Simulation summary

HSE06 hybrid DFT run on HgCd7S2Se6 (P3m1), neutral antisite Hg on the S sublattice (Hg_S) (next to 3 Cd and 1 Hg), 32-atom cell finished: calculated maximum gap around the Fermi energy = 1.558 eV, net spin magnetization integrated over the cell = 0.000 μB, max. atomic spin moment m_s = 0.000 μB
GAM run on Zn5Hg2S6Te (R3m), Bi at the S position (Bi_S) (site 2 of 6), 1 in 18 (remark: doubtful: it includes the strain energy of another functional's geometry) finished: substitutional energy = 1.98 eV
vdW-DF-C09 run on IrNiCuAg4 intermetallic (Cm) (remark: doubtful: it includes the strain energy of another functional's geometry) finished: mixing enthalpy with respect to Cm IrNiCu5 and Cm IrNiAg5 = 47.13 meV/atom
SevenNet-0 (machine-learned potential) run on InGa6AlN8 (F-43m), neutral Al-on-Ga antisite, 32-atom cell, from the pure elements finished: defect formation enthalpy ΔH_f = -1.86 eV
HSE06 hybrid DFT run on CoCu (R-3m) (remark: doubtful: the cells may be in different spin or electronic states, so their differences needn't come from the stated change) finished: DOS near E_F (about ±0.2 eV) = 0.338 states/eV per atom, spin polarisation of the electronic states near the Fermi level = -35.13 %
GGA-PBEsol run on FrCsTeCl6 (F-43m) finished: electron band mass = 0.63 m_e
r2SCAN+rVV10 run on AgAl intermetallic (Pm-3m) finished: cell volume per atom = 16.2 A^3/atom [observed: AgAl (R-3m): volume 17.18 Å³/atom (diffraction)]
DFT-LDA run on tantalum niobium titanium carbide Ta3Nb2TiC6 (P-1), neutral vacancy on the C sublattice (V_C) (next to 3 Nb and 3 Ta), 24-atom cell, from the pure elements (remark: doubtful: it includes the strain energy of another functional's geometry) finished: defect formation enthalpy ΔH_f = 0.68 eV
HSE06 hybrid DFT run on WPtCu intermetallic (P4/nmm), neutral antisite Cu on the W sublattice (Cu_W), 54-atom cell finished: DOS near E_F (about ±0.4 eV) = 0.329 states/eV per atom
PBEsol+D3 run on cesium lutetium silver chloride Cs2LuAgCl6 (Fm-3m), neutral vacancy on the Cl sublattice (V_Cl), 40-atom cell finished: calculated maximum gap around the Fermi energy = 1.521 eV, calculated HOMO-LUMO energy gap ΔE_HL = 0.532 eV
GGA-PBEsol run on Sr2HfPtO6 (C2/m), neutral O vacancy (4-fold site), 30-atom cell finished: calculated maximum gap around the Fermi energy = 1.674 eV, calculated HOMO-LUMO energy gap ΔE_HL = 1.674 eV
r2SCAN meta-GGA run on TiCoGe (Pnma), Al substituting for Ge, 1 in 8 finished: DOS near E_F (about ±0.4 eV) = 0.690 states/eV per atom
r2SCAN+D3(BJ) run on tantalum tungsten vanadium sulfide Ta2WVS8 (P3m1), As at the S position (As_S) (site 6 of 8), 1 in 24 finished: substitutional energy = 2.16 eV
r2SCAN meta-GGA run on IrLa4Se2S (P2/m) finished: DOS near E_F (about ±0.4 eV) = 0.650 states/eV per atom
GGA-PBEsol run on Ba2Ag2CoO2Se2 (I4/mmm) finished: total magnetic moment per atom = 0.27 μ_B/atom
GGA-PBEsol run on Zr2TiCo3Cu6 (Fmmm) finished: ΔH_f = -0.18 eV atom⁻¹
r2SCAN meta-GGA run on reidite (ZrSiO4) (I4_1/a), Ir at the Si position (Ir_Si), 25% Ir finished: net spin magnetization integrated over the cell = 1 μB, max. atomic spin moment m_s = 0.657 μB
r2SCAN meta-GGA run on potassium sulfide KS (P-62m) finished: cell volume per atom = 30.5 A^3/atom
PET-MAD-S 1.6+D3(BJ) (machine-learned potential) run on Sn4GeSSe9 (Cm) finished: cell volume per atom = 25.1 A^3/atom
HSE06 hybrid DFT run on LaPTe(010) surface (Pnma), 6.0 Å film finished: calculated band gap = 0.00 eV
r2SCAN meta-GGA run on Mo2Ir3Rh3 intermetallic (P-6m2) finished: DOS near E_F (about ±0.4 eV) = 0.710 states/eV per atom
HSE06 hybrid DFT run on scandium copper oxide ScCu2O4 (I4_1/a), neutral H at an interstitial site (H_i), 28-atom cell finished: DOS near E_F (about ±0.4 eV) = 0.035 states/eV per atom, spin polarisation of the electronic states near the Fermi level = 91.06 %, net spin magnetization integrated over the cell = 5 μB, max. atomic spin moment m_s = 0.697 μB
r2SCAN meta-GGA run on magnesium copper indium sulfide Mg2CuInS4 (I-42m), Mn at the Cu position (Mn_Cu), 1 in 4 finished: a-axis lattice constant = 5.651 Å, length of lattice vector c = 11.21 Å, average bond length at the dopant site (4 nearest neighbors) = 2.401 Å, volumetric strain based on volume per atom = 1.935 %
optB86b-vdW run on W3Mo3Ni2 (P4mm), neutral W vacancy (next to 4 Mo, 4 Ni and 4 W), 32-atom cell finished: DOS near E_F (about ±0.4 eV) = 0.918 states/eV per atom